Task: estimate the LAK result for brookite TiO2 (Pbca) ((001) in-plane biaxial strain of +1%).
Answer: orientationally averaged effective hole mass (harmonic average) 1.540 m₀
When unstrained TiO2 (anatase, I41/amd) is measured, the hole mass is 0.8 m_e.

Q: What does HSE give for matlockite (PbFCl) ((001) in-plane biaxial strain of -2.25%)?
A: The computed minimum direct band gap is 4.652 eV.
When unstrained PbFCl (P4/nmm) is measured, the band gap is 5.2 eV (single crystal, reflection spectroscopy).

Task: estimate the PET-MAD-S 1.6 (machine-learned potential) result for YSc2F9 (Cmmm).
Answer: V/N 17.8 Å3/atom

Task: estimate the GGA-PBE result for BaCaTa2O6 (I-42m).
Answer: volumetric mass density 7.803 g cm⁻³, mean NN distance 2.185 angstrom, lattice constant a 5.753 angstrom, lattice constant c 8.169 angstrom and mean bond length between the Ba site and its 12 nearest neighbours 2.884 angstrom

Task: estimate the MACE-MPA-0 (machine-learned potential) result for SrCoSO (Cmcm) (remark: not the ground state).
Answer: Hill-averaged shear modulus GH 30.11 GPa and Young's modulus E in the Hill approximation 78.40 GPa

Q: What does LDA give for a nanosheet of TaSnS4 (uniaxially strained in-plane by +1.5%, normal to a shortest lattice vector)?
A: The DOS within ~0.2 eV of EF is 0.416 states/eV per atom, the strain energy per atom is 2.065 meV per atom and the σ2D (uniaxial, tensile positive) is 1.072 N/m.

Task: estimate the mBJ result for In2GaSb3 (Imm2).
Answer: computed energy band gap 0.36 eV

Q: What does PW91 give for HfNbN2 (P4/mmm)?
A: The DOS within ~0.2 eV of EF is 0.427 states/eV per atom and the Fermi velocity averaged over the Fermi surface is 8.570 10⁵ m/s.

Task: estimate the GGA-PBEsol result for Pb2AsTaO6 (Amm2) (uniaxial strain ε = -2% along [001]).
Answer: first-shell As bond distance (max.) 1.795 angstrom and mean transverse normal strain 0.294 %

Q: What does PBE+U give for Li4V3Co3O12 (F222)?
A: The highest spin magnetic moment among all atomic sites is 2.600 μ_B.

Task: estimate the r²SCAN result for Cu2ZrP2 (P-3m1) (+2.4% uniaxial strain along [0001], other dimensions held).
Answer: DOS within ~0.2 eV of EF 0.130 states/eV per atom

Task: estimate the r2SCAN+rVV10 result for Ti2CS2 (I4/mmm) (remark: doubtful).
Answer: DOS within ~0.2 eV of EF 0.197 states/eV per atom